BPO4 [Cc] | DFT (PBE) | density: 2.61 g/cm³ | energy above competing phases: 8 meV/atom | cohesive energy: 5.98 eV/atom; vs lab value: BPO4 (high-cristobalite type, I-4): density = 2.802 g/cm³ (X-ray density)
Tl2BrCl [Amm2] | r2SCAN+rVV10 | formation energy: -1.06 eV per atom
Fe3Co4Si [I4/mmm] | r2SCAN meta-GGA | formation energy: -0.30 eV per atom
RbAc2CuSe4 [Cmcm] | r2SCAN+rVV10 | formation energy: -1.81 eV per atom
EuZnAlO4 [R3m] | the Hubbard-I limit (on PBEsol, with multiplets scaled to measurement) | charge-transfer energy from the filled bands to the 4f shell: 3.41 eV | valence of the lanthanide in the Hubbard-I limit: 3
TlGaO2 [I-42d] | HSE06 hybrid DFT | formation energy: -1.40 eV per atom
CaNb2O4 [Pc] | r2SCAN meta-GGA | magnetic moment: 0.00 μB per atom
ZnFe2TcO6 [R3] | r2SCAN meta-GGA | density: 5.93 g/cm³ | energy above competing phases: 40 meV/atom | cohesive energy: 5.04 eV/atom
Li3Al2(PO4)3 [P1] | r2SCAN meta-GGA | density: 2.44 g/cm³ | energy above competing phases: 64 meV/atom | cohesive energy: 5.50 eV/atom
PdVSiO5 [Cmme] | r2SCAN+U | volume: 11.7 Å³ per atom
MgMn3Sb2 [P4/nmm] | r2SCAN meta-GGA | formation energy: -0.24 eV per atom
CsSnAs [P6_3mc] | r2SCAN+rVV10 | density: 5.13 g/cm³ | cohesive energy: 2.94 eV/atom
RuIr [P-6m2] | r2SCAN meta-GGA | bulk modulus: 361 GPa
Cs2CuAuBr6 [I4/mmm] | r2SCAN+rVV10 | volume: 31.4 Å³ per atom
MgCAs2 [I-42d] | HSE06 hybrid DFT | computed least direct gap: 0.40 eV | density: 4.47 g/cm³
KCl3 [Pccm] | r2SCAN meta-GGA | magnetic moment: 0.00 μB per atom
TiV2H6 [Immm] | r2SCAN meta-GGA | density: 4.27 g/cm³ | energy above competing phases: 12 meV/atom | cohesive energy: 3.47 eV/atom | states at Fermi level: 0.43 per eV per atom
Rb2NiCl6 [P-3m1] | DD-r2SCANH with spin-orbit coupling | computed band gap: 2.45 eV
Dy4Ir7Sn6 [Im-3m] | r2SCAN meta-GGA | volume: 19.5 Å³ per atom
Os3Rh [Pm-3m] | DFT (PBE) | volume: 14.2 Å³ per atom
ordered Ga0.5Al0.5As [P-4m2] | r2SCAN meta-GGA | density: 4.49 g/cm³ | energy above competing phases: 2 meV/atom | cohesive energy: 3.58 eV/atom
MnRuRhSb [F-43m] | r2SCAN meta-GGA | bulk modulus: 200 GPa
CePO4 [Cmcm] | r2SCAN+U | volume: 11.5 Å³ per atom; vs lab value: CePO4 (P21/c): volume = 12.50 Å³/atom (diffraction)
Rb2Cu2TiS4 [P4_2/mcm] | r2SCAN+rVV10 | magnetic moment: 0.00 μB per atom
CoCr2O7 [Cmcm] | PET-OMat, harmonic (on a structure that the potential relaxed and DFT didn't) | lowest optical phonon at Γ (negative if imaginary) by a learned potential: -14 cm⁻¹ | highest phonon at Γ without the LO shift by a learned potential: 952 cm⁻¹ | lowest phonon among the waves that double the cell (negative if imaginary) by a learned potential: 7 cm⁻¹ | top of the phonon spectrum by a learned potential: 994 cm⁻¹
Mg2NCl [P63/mmc] | r2SCAN meta-GGA | density: 2.92 g/cm³ | energy above competing phases: 5 meV/atom | cohesive energy: 3.76 eV/atom
Li2SiO3 [Cmc2_1] | DD-r2SCANH | excess of the least direct gap over the band gap by DD-r2SCANH: 0.35 eV
Li2YScO4 [P2_1/m] | HSE06 hybrid DFT | computed band gap: 6.06 eV
FeO [Immm], element: Fe | PBEsol+U+V (U and V by linear response) | largest moment of an atom by PBEsol+U+V: 3.45 μB
MnAu3 [I4/mmm] | DFT (PBE) | magnetic moment: 0.00 μB per atom
Sr2CrRuO6 [R-3] | r2SCAN+U | volume: 11.8 Å³ per atom
HfCrSi [Pnma] | DFT (PBE) | density: 9.41 g/cm³ | energy above competing phases: 8 meV/atom | cohesive energy: 5.62 eV/atom | states at Fermi level: 0.60 per eV per atom